Computed values

| compound | space group | theory | remark | computed band gap [eV] | measured |
|---|---|---|---|---|---|
| monoclinic ThSeBr2 | C2/m | HSE06 | - | 2.48 | - |
| rhombohedral NaCu2Ti2Te4 | R3m | HSE06 | - | 0.00 | - |
| monoclinic LiLuSi2O6 | C2/c | r2SCAN | - | 5.82 | - |
| tetragonal CsTi2Po2O | P4/mmm | r2SCAN | - | 0.00 | - |
| half-Heusler LiGaSn | F-43m | HSE06 | - | 0.08 | - |
| CsYS4 | P4/nbm | HSE06 | - | 2.01 | - |
| monoclinic ZnP2O6 (zinc metaphosphate) | C2 | r2SCAN | - | 5.60 | - |
| monoclinic Na2CdGeSe4 | Pc | r²SCAN+rVV10 | - | 2.06 | - |
| monoclinic Mg2BN2Br | C2/m | r2SCAN | - | 3.15 | - |
| cubic Ba2ScPuO6 | Fm-3m | r2SCAN | - | 0.90 | - |
| Li4OsN4 | P42/nmc | PBE | - | 2.32 | - |
| hexagonal Na3BO3 (trisodium borate) | P-62m | HSE06 | - | 5.06 | - |
| monoclinic La2Be2O5 (lanthanum beryllate) | C2/c | HSE06 | - | 5.75 | - |
| trigonal NdAgTe2 | P-3m1 | HSEsol | 4f levels left out | 0.85 | - |
| orthorhombic RbSrBr3 | Cmcm | r²SCAN+rVV10 | - | 5.09 | - |
| trigonal LiMgN (lithium magnesium nitride) | P3m1 | HSE06 | - | 3.29 | LiMgN (alloy, Fm-3m): band gap = 3.3 eV |